Computed values

| Crystal | Symmetry | System | Theory | Remark | Result | lab value |
|---|---|---|---|---|---|---|
| monoclinic Sc6BSe5 | C2/m | bromine dopant on a selenium site (site 3 of 3), substitution level 1/15 | LDA | - | density of states within about 0.4 eV of the Fermi level 0.474 states/eV per atom | - |
| tetragonal Pd9AgBi2 | P4/mmm | cobalt dopant on a palladium site (site 2 of 4), substitution level 1/18 | r²SCAN | doubtful | density of states within about 0.4 eV of the Fermi level 0.551 states/eV per atom | - |
| hexagonal ScNi6Si6 | P6/mmm | platinum dopant on a nickel site, with 16.7% platinum | PBEsol | - | density of states within about 0.4 eV of the Fermi level 0.461 states/eV per atom | - |
| Co4N | Pm-3m | - | optB86b-vdW | - | density of states within about 0.4 eV of the Fermi level 1.264 states/eV per atom; spin polarisation near the Fermi level -70.70 %; largest spin moment on one atom 1.892 μB | Co4N (Pm-3m): ordered moment 1.43 μB (film, for Co, 300 K, XMCD) |
| monoclinic Mg3ScZr2 | C2/m | neutral magnesium vacancy (next to 8 Mg, 2 Sc and 2 Zr), 36-atom simulation cell | HSE06 | - | density of states within about 0.4 eV of the Fermi level 0.750 states/eV per atom | - |
| monoclinic FeCoPd2Ni5 | Cm | - | rMS-RPBEl | - | density of states within about 0.4 eV of the Fermi level 0.862 states/eV per atom; spin polarisation near the Fermi level -63.48 %; largest spin moment on one atom 3.099 μB | - |
| TlSe-type InGaSe2 | I4/mcm | - | SOGGA | - | density of states within about 0.4 eV of the Fermi level 0.142 states/eV per atom | - |
| YPd6Ga4 | P-6m2 | Zn substituting for Ga (9-fold site), 1 in 12 | vdW-DF3-opt1 | - | density of states within about 0.4 eV of the Fermi level 0.407 states/eV per atom | - |
| B2 MnPd | Pm-3m | platinum dopant on a palladium site, substitution level 1/16 | HSE06 | - | density of states within about 0.4 eV of the Fermi level 0.359 states/eV per atom; net spin moment of the cell 0.000 μB; largest spin moment on one atom 4.412 μB | - |
| tetragonal CaPt2ZnSi | P4/nmm | neutral platinum vacancy (5-fold site), 30-atom simulation cell | r²SCAN+SOC | - | density of states within about 0.4 eV of the Fermi level 0.459 states/eV per atom | - |
| monoclinic Y6AsSb5 | C2/m | neutral antimony vacancy (site 1 of 3), 36-atom simulation cell | PBEsol | - | density of states within about 0.4 eV of the Fermi level 0.260 states/eV per atom | - |
| orthorhombic Sr8MgIn2 | Immm | - | optB88-vdW | - | density of states within about 0.4 eV of the Fermi level 0.926 states/eV per atom | - |
| tetragonal Ca2FeIr4Ge3 | P-4m2 | - | r²SCAN | not the ground state | density of states within about 0.4 eV of the Fermi level 0.474 states/eV per atom; spin polarisation near the Fermi level -24.83 %; largest spin moment on one atom 3.249 μB | - |
| orthorhombic WMoRh2Co4 | Amm2 | neutral tungsten vacancy, 32-atom simulation cell | r²SCAN+rVV10 | - | density of states within about 0.4 eV of the Fermi level 0.809 states/eV per atom; spin polarisation near the Fermi level -27.33 %; net spin moment of the cell 18.21 μB; largest spin moment on one atom 1.648 μB | - |
| hexagonal Nb4NiInC2 | P-6m2 | neutral interstitial niobium, 32-atom simulation cell | HSE06 | - | density of states within about 0.4 eV of the Fermi level 0.406 states/eV per atom | - |
| hexagonal HfRh6SiP3 | P-6 | carbon dopant on a phosphorus site, with 16.7% carbon | PBEsol | - | density of states within about 0.4 eV of the Fermi level 0.452 states/eV per atom | - |
| rhombohedral elemental antimony | R-3m | substitutional lithium, substitution level 1/32 | r²SCAN | - | density of states within about 0.4 eV of the Fermi level 0.235 states/eV per atom | - |
| tetragonal La2Rh4AlGe3 | P-4m2 | neutral rhodium vacancy (site 1 of 3), 30-atom simulation cell | PBEsol | - | density of states within about 0.4 eV of the Fermi level 0.630 states/eV per atom | - |
| orthorhombic ScMnGe | Pnma | - | HISS | not the ground state | density of states within about 0.4 eV of the Fermi level 0.343 states/eV per atom; spin polarisation near the Fermi level -67.36 %; largest spin moment on one atom 4.228 μB | - |
| tetragonal ZrPd5Ga | P4/mmm | neutral palladium vacancy (12-fold site), 28-atom simulation cell | PBEsol | - | density of states within about 0.4 eV of the Fermi level 0.202 states/eV per atom | - |
| tetragonal Fe2Pd9Ni | P4/mmm | - | PBEsol | - | density of states within about 0.4 eV of the Fermi level 1.133 states/eV per atom; spin polarisation near the Fermi level -38.60 %; largest spin moment on one atom 3.282 μB | - |
| L10 NiFe | P4/mmm | tungsten dopant on an iron site, substitution level 1/16 | r²SCAN+rVV10 | - | density of states within about 0.4 eV of the Fermi level 0.592 states/eV per atom; spin polarisation near the Fermi level -44.49 %; net spin moment of the cell 51.2 μB; largest spin moment on one atom 3.036 μB | - |
| orthorhombic La2AgCu3As4 | C222 | germanium dopant on an arsenic site (site 2 of 3), substitution level 1/12 | PBEsol | - | density of states within about 0.4 eV of the Fermi level 0.226 states/eV per atom | - |
| cubic HfRhCoGa | F-43m | - | r²SCAN | - | density of states within about 0.4 eV of the Fermi level 0.287 states/eV per atom; spin polarisation near the Fermi level 84.35 %; largest spin moment on one atom 1.166 μB | - |